At the DFT (PBEsol) level, Sr₄Zn₄BiAs₃F₄ (I4mm) shows a formation energy per atom of -1.84 eV per atom.
According to r2SCAN meta-GGA, CsCl-type ScIr has a formation energy per atom of -1.12 eV per atom. In the lab, it shows a formation enthalpy of -180 kJ/mol (give or take 0.031, by direct synthesis calorimetry).
According to DFT-LDA, Ti₃Mo₂Si₃C₈ (P3m1) (remark: doubtful: it includes the strain energy of another functional's geometry) has a formation energy per atom of 0.10 eV per atom.
According to r2SCAN meta-GGA, Fe3Al4 (C2/m) has a formation energy per atom of -0.25 eV per atom.
At the r2SCAN+rVV10 level, Hf₂TaS₄Se₂ (P3̄m1) (remark: doubtful: it includes the strain energy of another functional's geometry) shows a formation energy per atom of -1.55 eV per atom.
At the optPBE-vdW level, CoPtSe₄ (P2/m) shows a formation energy per atom of -0.33 eV per atom.
According to DFT (PBEsol), ZrSn₃O₈ (I4̄2m) has a formation energy per atom of -2.08 eV per atom.
According to DFT-LDA, Zr₄Cu₂Au₂AlGa₃ (Cmm2) (remark: doubtful: it includes the strain energy of another functional's geometry) has a formation energy per atom of -0.50 eV per atom.
According to mBEEF, Ba₈SbAs₃H₄ (I4mm) (remark: doubtful: it includes the strain energy of another functional's geometry) has a formation energy per atom of -1.00 eV per atom.
According to r2SCAN meta-GGA, K₄Li₂AlGaP₄ (I222) has a formation energy per atom of -0.74 eV per atom.
According to PET-MAD-S 1.6 (machine-learned potential), Y₅SiSe₅ (C2/m) has a formation energy per atom of -1.97 eV per atom.
At the r2SCAN meta-GGA level, Ti₂Cu₃NiAl₂ (Pn3̄m) shows a formation energy per atom of -0.42 eV per atom.
At the DFT (PBEsol) level, CuBS₂ (P2₁) shows a formation energy per atom of -0.33 eV per atom.
At the BLYP level, LaBiO₄ (C2/c) (remark: doubtful: it includes the strain energy of another functional's geometry) shows a formation energy per atom of -1.95 eV per atom.
At the r2SCAN meta-GGA level, Zn₃HgGe₂Te₈ (C2) shows a formation energy per atom of -0.28 eV per atom.
At the HSE06 hybrid DFT level, ordered LaIn₀.₅Ga₀.₅ (Fm3̄m) (remark: doubtful: it includes the strain energy of another functional's geometry) shows a formation energy per atom of -0.61 eV per atom.